{"formula": "ReTa4", "sg": "R-3m, no. 166", "xc": "r2SCAN+rVV10", "computed bandgap [eV]": 0.0}
{"formula": "ordered KBa0.5Sr0.5I3", "sg": "R3, no. 146", "xc": "r2SCAN", "V/N [Å3/atom]": 51}
{"formula": "B1 CdO", "xc": "optB88-vdW", "DOS near EF (about ±0.4 eV) [states/eV per atom]": 0.321}
{"formula": "NaRbO", "sg": "F-43m, no. 216", "xc": "vdW-DF-cx", "electron effective mass [m₀]": 0.34}
{"formula": "Ca2LiAsO", "sg": "P4/mmm, no. 123", "xc": "r2SCAN+D3(BJ)", "V/N [Å3/atom]": 18}
{"formula": "GaInB3Sb5", "sg": "Cm, no. 8", "xc": "PBEsol", "V/N [Å3/atom]": 22}
{"formula": "GaSi3C3N", "sg": "Pm, no. 6", "xc": "PET-OMat-S (machine-learned potential)", "V/N [Å3/atom]": 11}
{"formula": "HfCu3S4", "sg": "I-42m", "xc": "vdW-DF3-opt2", "formation energy [eV atom⁻¹]": -0.7}
{"formula": "Au2Ti3Ta", "sg": "Amm2, no. 38", "xc": "HSE06", "bulk modulus B [GPa]": 159}
{"formula": "CdI2-type SiS2", "sg": "P-3m1, no. 164", "xc": "optB88-vdW", "V/N [Å3/atom]": 18, "experiment": "SiS2 (I-42d): volume = 21.34 Å³/atom (diffraction)"}
{"formula": "Ir2ZnTe4", "sg": "Fd-3m, no. 227", "xc": "r2SCAN", "computed bandgap [eV]": 0.7}
{"formula": "ordered Mo0.75W0.25N", "sg": "P-6m2, no. 187", "xc": "SCAN", "computed bandgap [eV]": 0.0}
{"formula": "PO2", "sg": "Im-3, no. 204", "xc": "RS-DDH", "computed bandgap [eV]": 6.4}
{"formula": "Fe2CoGe", "sg": "F-43m", "xc": "PBEsol", "elastic Debye temperature θD [K]": 462.4}
{"formula": "ScBi3Se3Te3", "sg": "R3m, no. 160", "xc": "r2SCAN+D3(BJ)", "formation energy [eV atom⁻¹]": -0.6}
{"formula": "CsRbS", "sg": "P4/nmm, no. 129", "xc": "HSE06", "computed smallest direct gap [eV]": 2.830}
{"formula": "Mg2SeTe", "sg": "R3m", "xc": "rMS-RPBEl", "formation energy [eV atom⁻¹]": -1.1}
{"formula": "VTi2Ge6", "sg": "C222, no. 21", "xc": "PBEsol", "bulk modulus B [GPa]": 135}
{"formula": "Ga2AgZr", "sg": "P4/mmm, no. 123", "xc": "PET-OMAD-S (machine-learned potential)", "formation energy [eV atom⁻¹]": -0.4}
{"formula": "Al2In3Ga3N8", "sg": "P3m1", "xc": "PBEsol", "remark": "without LO-TO splitting", "highest optical phonon frequency at Γ [cm⁻¹]": 789}
{"formula": "Cs4TlCl5", "sg": "I4", "xc": "LDA", "remark": "without LO-TO splitting", "highest optical phonon frequency at Γ [cm⁻¹]": 144}
{"formula": "ordered W0.25Mo0.75Te2", "sg": "Imm2, no. 44", "xc": "SOGGA", "remark": "doubtful", "electron effective mass [m₀]": 0.49}
{"formula": "KH2I", "sg": "Pmmn, no. 59", "xc": "r2SCAN", "remark": "doubtful: it includes the strain energy of another functional's geometry", "formation energy [eV atom⁻¹]": -0.9}
{"formula": "AgCo4Nb", "sg": "F-43m, no. 216", "xc": "PBEsol", "formation energy [eV atom⁻¹]": 0.0}
{"formula": "NiAlAs", "sg": "F-43m", "xc": "HSE06", "lowest optical phonon frequency at Γ (imaginary shown as negative) [cm⁻¹]": 206.2}
{"formula": "Nb2CuS5O", "sg": "P1, no. 1", "case": "uniaxial strain ε = +3% along [010]", "xc": "HSE06", "DOS near EF (about ±0.2 eV) [states/eV per atom]": 0.206, "strain energy [meV per atom]": 2.937, "axial stress under uniaxial loading (tensile positive) [GPa]": 1.487}
{"formula": "SnSc2P", "sg": "Cmcm, no. 63", "case": "in the Sc2GaP lattice", "xc": "HISS", "DOS near EF (about ±0.2 eV) [states/eV per atom]": 0.252}
{"formula": "BaCu2O4", "sg": "I41/a", "xc": "r2SCAN+D3(BJ)", "remark": "doubtful", "electron effective mass [m₀]": 8.12}
{"formula": "CrMg2SO8", "sg": "Amm2, no. 38", "xc": "HSE06", "remark": "doubtful: it includes the strain energy of another functional's geometry", "mixing energy relative to MgCrO4 and MgSO4 in the Cmcm structure [meV per atom]": 9.470}
{"formula": "rock-salt PbSe", "sg": "Fm-3m, no. 225", "case": "uniaxial strain ε = -3.6% along [111]", "xc": "HSE06", "computed bandgap [eV]": 0.4, "experiment": "unstrained PbSe (halite, Fm-3m): band gap = 0.26 eV (298 K)"}
{"formula": "ordered SnS0.2Se0.6Te0.2", "sg": "R3m, no. 160", "case": "uniaxial strain ε = +0.75% along [0001]", "xc": "r2SCAN", "remark": "without LO-TO splitting", "highest optical phonon frequency at Γ [cm⁻¹]": 206}
{"formula": "Cs2LiInCl6", "sg": "P-3m1", "case": "+1.5% uniaxial strain along [1-100]", "xc": "vdW-DF-cx", "V/N [Å3/atom]": 28, "experiment": "unstrained Cs2LiInCl6 (R-3m): volume = 28.02 Å³/atom (diffraction)"}